DFT results

Q: What does GGA-PBE give for hexagonal MoB (molybdenum monoboride) (P-6m2, hexagonal)?
A: The volume is 11 Å³/atom.
In experiments on MoB (I41/amd), the volume is 10.23 Å³/atom (diffraction).

Task: estimate the r²SCAN result for rhombohedral YCd(CO3)2 (R-3, rhombohedral).
Answer: volume 14 Å³/atom

Task: estimate the r²SCAN result for Heusler Ni2ZrGa (Fm-3m).
Answer: density 8.30 g/cm³, cohesive energy 5.00 eV/atom and states at Fermi level 0.80 per eV per atom

Q: What does r²SCAN give for Be3As2 (I-42d)?
A: The magnetic moment is 0.0 μB/atom.

Task: estimate the r2SCAN+U result for tetragonal Lu2Cr2O7 (I4_1/a, tetragonal).
Answer: magnetic moment 0.4 μB/atom

Task: estimate the r2SCAN with spin-orbit coupling result for antiperovskite Sr3BiN.
Answer: spin splitting at the valence edge in r2SCAN 0.000 meV, Rashba coefficient of the valence edge in r2SCAN 0.00 eV Å, spin splitting at the conduction edge in r2SCAN 0.000 meV, Rashba coefficient of the conduction edge in r2SCAN 0.00 eV Å and valley splitting of the valence edge in r2SCAN 0.000 meV

Q: What does r2SCAN+U give for orthorhombic MgBeMnO4 (Pnma, orthorhombic)?
A: The volume is 9 Å³/atom.

Q: What does r2SCAN+rVV10 give for CsLi2Cl3 (P-4m2)?
A: The magnetic moment is 0.0 μB/atom.